{"formula": "Ta5Mn4Ru", "sg": "P4/mmm", "xc": "r2SCAN", "bulk modulus [GPa]": 259}
{"formula": "Cu2Ga2Se3S", "sg": "C2", "xc": "r2SCAN", "mass density [g/cm^3]": 5.30, "energy above the convex hull of competing phases [meV/atom]": 4, "E_coh per atom [eV atom⁻¹]": 3.61}
{"formula": "CuInMo2O8", "sg": "C2/c", "xc": "r2SCAN", "atomic volume [Å³/atom]": 11.4, "measured": "volume 11.46 Å³/atom (diffraction)"}
{"formula": "Sr-Sn compound Sr2Sn", "sg": "Pnma", "case": "light: 638, lifetime: 1, gap: G0W0, bands: semilocal", "xc": "G0W0@r2SCAN, with r2SCAN's spin-orbit correction", "calculated band-gap energy (E_g) in the PV cell [eV]": 0.73}
{"formula": "potassium phosphide K2P", "sg": "R-3m", "xc": "r2SCAN", "atomic volume [Å³/atom]": 31.0}
{"formula": "Ti-Co-Pt compound TiCoPt", "sg": "Cmcm", "xc": "the RPA on formation and cohesion (on r2SCAN's orbitals)", "cohesive energy in the random-phase approximation [eV atom⁻¹]": 5.41}
{"formula": "BeAl2SiN4", "sg": "Pc", "xc": "r2SCAN", "atomic volume [Å³/atom]": 9.3}
{"formula": "Bi4MnFe3O12", "sg": "P1", "xc": "r2SCAN+U", "magnetic moment per atom [μB/atom]": 0.05}
{"formula": "MAX-phase Ti2GaC", "xc": "the RPA on formation and cohesion (on r2SCAN's orbitals)", "cohesive energy in the random-phase approximation [eV atom⁻¹]": 5.55}
{"formula": "MnGeO3 perovskite", "case": "(120) slab", "xc": "r2SCAN", "surface energy per unit area [J/m²]": 0.99}
{"formula": "Li-Pt-Al compound LiPtAl2", "sg": "Fm-3m", "xc": "PBEsol", "magnetic moment per atom [μB/atom]": 0.00}
{"formula": "manganese palladium boride Mn2PdB", "sg": "Cmcm", "case": "double counting: fixed, bands: r2scan, kelvin: 600", "xc": "r2SCAN+DMFT at 600 K with a fixed double counting", "smaller of the magnetic-ion shares of the valence and conduction band edge states in DMFT, taken as 0 when no gap exists or a wide band sets it [%]": 0.00}